First-principles data

Task: estimate the GGA-PBE result for CrBeBO4 [C2/m, monoclinic].
Answer: net magnetization 0.00 μ_B/atom

Task: estimate the r2SCAN meta-GGA result for Ni2Co3Gd [P6/mmm, hexagonal].
Answer: net magnetization 0.24 μ_B/atom

Task: estimate the r2SCAN meta-GGA result for InHg2Ba [Fm-3m, cubic].
Answer: net magnetization 0.00 μ_B/atom

Q: What does r2SCAN meta-GGA give for GaAc2RbS5 [I4/mcm, tetragonal]?
A: The net magnetization is 0.00 μ_B/atom.

Q: What does r2SCAN+rVV10 give for Pt3Pd4Na2S8 [Immm, orthorhombic]?
A: The net magnetization is 0.00 μ_B/atom.

Task: estimate the r2SCAN meta-GGA result for Co3Ta3B2P [P-62m, hexagonal].
Answer: net magnetization 0.00 μ_B/atom

Task: estimate the r2SCAN+U result for Mo3YO6 [R3, rhombohedral].
Answer: net magnetization 0.30 μ_B/atom

Task: estimate the r2SCAN+U result for MnCa4O5 [I4/m, tetragonal].
Answer: net magnetization 0.00 μ_B/atom

Q: What does r2SCAN meta-GGA give for LaGdPd6 [Fm-3m] (remark: the magnetic order is undecided)?
A: The net magnetization is 0.00 μ_B/atom.

Q: What does r2SCAN meta-GGA give for Na8P2Se [Immm]?
A: The net magnetization is 0.00 μ_B/atom.

Task: estimate the r2SCAN meta-GGA result for BeCuMg [Imma, orthorhombic].
Answer: net magnetization 0.00 μ_B/atom

Q: What does HSEsol give for AcNaS2 [I41/amd, tetragonal]?
A: The net magnetization is 0.00 μ_B/atom.

Task: estimate the r2SCAN meta-GGA result for Pt2Pb [Fd-3m].
Answer: net magnetization 0.00 μ_B/atom

Task: estimate the r2SCAN meta-GGA result for CeScSi-type TiGdGe.
Answer: net magnetization 3.01 μ_B/atom
Experiment gives it a saturation moment per atom of 2.333 μB (polycrystal, 10 K, saturation magnetisation).

Task: estimate the r2SCAN meta-GGA result for NiGd3Ge2 [Pnma, orthorhombic] (remark: the magnetic order is undecided).
Answer: net magnetization 3.70 μ_B/atom

Q: What does r2SCAN+U+rVV10 give for Rb2CrVCl6 [C2/m] (remark: the magnetic order is undecided)?
A: The net magnetization is 0.00 μ_B/atom.